Simulation summary

When NaCaP [P-62m] is calculated with HSE06@PBE, the calculated E_g is 2.3 eV.

When CaMgGe [P4/nmm, #129] is calculated with DFT-PBEsol, the elastic stiffness constant C44 is 35.27 GPa, the Poisson's ratio (Hill) is 0.208, the speed of sound (longitudinal, polycrystalline) is 5.389 km/s, the S-wave velocity of the polycrystalline material is 3.271 km/s and the elastic Debye temperature θ_D is 377.4 K.

We ran MACE-MPA-0 (machine-learned potential) on BaAuInGa2 [Imm2, #44] and found that its lowest ω_opt(Γ) (< 0 if imaginary) is 48.40 1/cm.

We ran DFT-r2SCAN on D03 Fe3Ga and found that its average volume per atom is 12 Å3/atom. As measured, Fe3Ga (Pm-3m) has a volume of 12.45 Å³/atom (diffraction).

When V2AuCu [P4/mmm, #123] is calculated with DFT (LDA), the density of states within about 0.2 eV of the Fermi energy is 1.070 states/eV per atom and the average electron speed at the Fermi level is 3.108 10⁵ m/s.

We ran HISS on TiSi2Se6 [P-31m, #162] and found that its elastic stiffness constant C33 is 142.0 GPa, its elastic stiffness constant C44 is 60.92 GPa, its Poisson's ratio (Hill) is 0.263, its speed of sound (longitudinal, polycrystalline) is 5.643 km/s, its S-wave velocity of the polycrystalline material is 3.202 km/s and its elastic Debye temperature θ_D is 390.2 K.

We ran HSE06+BSE on wolframite InTaO4 [P2/c] and found that its exciton binding energy (lowest direct state) is 0.538 eV, its E_opt (first bright exciton) is 5.016 eV and its refractive index n at 589 nm with electron-hole interaction is 2.235.

We ran DFT-HSE06 on MgCd4S5 [R3m, #160] (-3.6% biaxial strain in the (11-20) plane) and found that its unit cell dimension a is 4.060 Å, its lattice constant c is 48.75 Å, its ρ is 4.386 g/cc, its mean distance to the closest neighbouring atom is 2.483 Å, its d_min(Cd–first shell) is 2.509 Å and its longest center-to-vertex distance in the Cd coordination polyhedron is 2.523 Å.

We ran MACE-MPA-0 (machine-learned potential) on PbSc2GeO6 [R3, #146] and found that its E_form is -2.5 eV per atom.

When Al3Si [Pm-3m, #221] (on the lattice of Al3Ge) is calculated with DFT-PBEsol, the electron-phonon resistivity at 300 K is 8 uOhm cm.

When Mg3Y3Zn2Al [P-62m, #189] is calculated with AM05 (remark: doubtful: it relaxed to a cell whose proportions differ from the given one's by over 8%), the E_form is -0.2 eV per atom.

When SrIrNiZn [R3m] is calculated with DFT-HSE06 (remark: doubtful: it includes the strain energy of another functional's geometry), the E_form is -0.2 eV per atom.

When CdZn2SeTe2 [P2, #3] (+1.2% uniaxial strain along [010]) is calculated with DFT-HSE06 (remark: without LO-TO splitting), the ω_max(Γ) is 198 1/cm.

We ran DFT-HSE06 on BaLaCuO4 [I4mm, #107] (remark: doubtful: it relaxed to a cell whose proportions differ from the given one's by over 8%) and found that its lowest ω_opt(Γ) (< 0 if imaginary) is 94.80 1/cm.

We ran DFT-HSE06 on AuSn2 [C2/m] and found that its density of states within about 0.2 eV of the Fermi energy is 0.363 states/eV per atom.

When Zr2Sn [I4/mcm, #140] is calculated with DFT-r2SCAN, the ρ is 7.276 g/cc, the mean distance to the closest neighbouring atom is 2.913 Å, the unit cell dimension a is 6.931 Å, the lattice constant c is 5.723 Å and the average nearest-neighbor distance at the 10-coordinate Sn site is 2.974 Å.

When CsKHgF6 [P3m1] is calculated with DFT-HSE06, the E_form is -1.7 eV per atom.

We ran MACE-MPA-0 (machine-learned potential) on BaPdO3 [P6_3mc, #186] and found that its bulk modulus K is 62 GPa.

When Nb2Pd [C2/m, #12] is calculated with DFT-HSE06, the density of states within about 0.4 eV of the Fermi energy is 0.601 states/eV per atom.

When HfSb2 [P4/nmm, #129] (+2.25% shear strain between [110] and [001]) is calculated with DFT-r2SCAN (remark: without LO-TO splitting), the ω_max(Γ) is 198 1/cm.

When Cd2Pb2P3Sb [C2, #5] is calculated with DFT-r2SCAN, the average volume per atom is 29 Å3/atom.

When Ni2AuCd [P4/mmm, #123] (-0.5% uniaxial strain along [100]) is calculated with HSEsol+SOC, the average volume per atom is 14 Å3/atom.

When Y4Ru3Pd [P4/mmm] is calculated with DFT-HSE06, the E_form is -0.6 eV per atom.

When Sc2S3 [C2/m, #12] (-0.75% uniaxial strain along [010]) is calculated with PET-OMat-S (machine-learned potential), the average volume per atom is 21 Å3/atom.